{"compound": "Li2MnS2", "space_group": "I2_12_12_1", "method": "DFT (PBEsol)", "E_form [eV per atom]": -0.99}
{"compound": "LiBO2", "space_group": "Pca2_1", "method": "GW (G0W0@r²SCAN)", "calculated band gap [eV]": 11.63, "experimental value": "LiBO2 (P21/c): optical gap = 7.56 eV (vacuum-UV transmission cutoff)"}
{"compound": "CsCrAs", "space_group": "P4/nmm", "method": "r²SCAN+rVV10", "volumetric mass density [g/cm3]": 5.10, "cohesive energy [eV per atom]": 2.96, "density of states at the Fermi level [per eV per atom]": 0.362}
{"compound": "Ni4PdPt", "space_group": "C2/m", "method": "DFT (r2SCAN)", "maximum local magnetic moment [Bohr magnetons]": 0.90, "saturation magnetization [T]": 0.62, "absolute value of the spin polarization at E_F [%]": 77, "E(lowest non-FM order) − E(FM) [meV per magnetic atom]": 60}
{"compound": "Cr2Te3", "space_group": "P-31c", "method": "DFT (PBE)", "E_form [eV per atom]": -0.20}
{"compound": "Be10B3C2", "space_group": "I4/mmm", "method": "DFT (r2SCAN)", "E_form [eV per atom]": -0.05}
{"compound": "Magnéli phase V5O9", "method": "r²SCAN+U", "volumetric mass density [g/cm3]": 4.66}
{"compound": "YCoH6", "space_group": "R-3m", "method": "DFT (r2SCAN)", "net magnetic moment μ [μB/atom]": 0.00}
{"compound": "Rb2GeSe3", "space_group": "C2/m", "method": "DFT (r2SCAN)", "high-frequency dielectric constant ε_∞ (r2SCAN)": 3.97}
{"compound": "NaPdGe", "space_group": "P213", "method": "DFT (r2SCAN)", "calculated band gap [eV]": 0.00}
{"compound": "AgPd3S4", "space_group": "Pm-3n", "method": "DFT (r2SCAN)", "shear modulus [GPa]": 17, "tensile modulus [GPa]": 50}
{"compound": "YBiTeSe2", "space_group": "R3m", "method": "r²SCAN+rVV10", "E_form [eV per atom]": -1.23}
{"compound": "ThTe2", "space_group": "P-3m1", "system": "compare: structure", "method": "RPBE against the same structure", "ΔE (RPBE) relative to the lower-lying structure in the trial report [meV per atom]": -72}
{"compound": "NaBiHf2O6", "space_group": "Pmc2_1", "method": "hybrid DFT (HSE06)", "calculated smallest direct band-gap energy E_g,dir [eV]": 5.05}
{"compound": "NaSrSb", "space_group": "P6_3/mmc", "method": "DFT (r2SCAN)", "net magnetic moment μ [μB/atom]": 0.00}
{"compound": "RaCd2As2", "space_group": "P-3m1", "method": "r²SCAN+rVV10", "net magnetic moment μ [μB/atom]": 0.00}
{"compound": "CaNiF5", "space_group": "C2/c", "method": "r²SCAN+U", "volume per atom [Å³ per atom]": 13.6}
{"compound": "K6Co4O11", "space_group": "C2/m", "method": "r²SCAN+U", "E_form [eV per atom]": -1.32}
{"compound": "LiMg2Rh", "space_group": "Fm-3m", "method": "DFT (r2SCAN)", "volumetric mass density [g/cm3]": 4.13, "formation energy with respect to competing phases [meV per atom]": -37, "cohesive energy [eV per atom]": 2.97, "density of states at the Fermi level [per eV per atom]": 0.33}
{"compound": "CsLuCdTe3", "space_group": "Cmcm", "method": "HSEsol", "volume per atom [Å³ per atom]": 36.0, "experimental value": "volume = 36.40 Å³/atom (293 K, diffraction)"}
{"compound": "K2CdO2", "space_group": "Pbcn", "method": "DFT (PBE)", "volumetric mass density [g/cm3]": 3.71, "formation energy with respect to competing phases [meV per atom]": -32, "cohesive energy [eV per atom]": 2.89}
{"compound": "CeIr3B", "space_group": "Pm-3m", "method": "DFT (PBE)", "volume per atom [Å³ per atom]": 15.5}
{"compound": "AgSr2CuO4", "space_group": "P4/mmm", "method": "DFT (r2SCAN)", "volume per atom [Å³ per atom]": 14.0}
{"compound": "KMnRuBr6", "space_group": "P312", "method": "r²SCAN+U+rVV10", "volumetric mass density [g/cm3]": 4.06, "formation energy with respect to competing phases [meV per atom]": 52}